formula	symmetry	system	experiment	functional	remark	result
alpha-Fe2O3	R-3c	-	shear modulus 91.04 GPa (α-Al2O3 type (trigonal), polycrystal, 298 K, resonance), Young's modulus 275 GPa (hematite), Poisson's ratio 0.311 (298 K), C11 355.9 GPa (single crystal, 298 K, ultrasonic)	optB86b-vdW	-	rigidity modulus μ of the isotropic aggregate 75.0 GPa; Young's modulus of a randomly oriented polycrystal 197 GPa; ν_iso 0.315; elastic constant C11 292 GPa; elastic constant C12 136 GPa; elastic constant C13 118 GPa
θ-Fe4Al13	-	-	-	r2SCAN0	-	magnetization M 0.02 μB/atom
KInSe2	C2/c	-	KInSe2 (C2/c): optical gap 2.71 eV (at an unstated temperature, from a Tauc plot of absorption, on a film)	HSE06+D3	it relaxed far from the starting structure	calculated smallest valence-to-conduction band separation at the same k-point 2.53 eV
rhombohedral CsGeI3	-	after r2SCAN+rVV10 structural relaxation	band gap 1.51 eV (20 K, band-edge photoluminescence peak)	evGW0	-	calculated energy band gap 1.51 eV
cryolite (Na3AlF6)	-	-	refractive index 1.35 (at 5000 nm), size of the birefringence 0.001 (cryolite, monoclinic, at 589 nm, maximum birefringence)	r2SCAN0	of the electrons alone, at long wavelengths	index of refraction (n) 1.33; optical birefringence 0.00152
Ni	Fm-3m	-	shear modulus 79 GPa (fcc, polycrystal), Young's modulus 200 GPa (fcc), Poisson's ratio 0.312 (fcc), C11 261.2 GPa (0 K), C12 150 GPa (rounded values)	BLYP	-	rigidity modulus μ of the isotropic aggregate 75.1 GPa; Young's modulus of a randomly oriented polycrystal 196 GPa; ν_iso 0.307; elastic constant C11 237 GPa; elastic constant C12 136 GPa; elastic constant C13 136 GPa
rhombohedral Bi2Se3	-	-	a = 4.129, c = 28.6 Å (C33)	PBE+D3	-	lattice constant a 4.142 Å; c-axis lattice parameter 28.552 Å
Cr2O3	R-3c, #167	-	ordered moment 2.8 μB (for Cr, 4.2 K)	optB86b-vdW	-	spin magnetic moment of Cr 2.19 μB